{"compound": "Cs2BaP2O6", "space_group": "R-3m", "method": "r2SCAN", "formation energy per atom [eV per atom]": -2.62}
{"compound": "BaGa2Ge2O8", "space_group": "C2/c", "method": "r2SCAN", "volume per atom [Å3/atom]": 15.8, "lab value": "volume 15.65 Å³/atom (diffraction)"}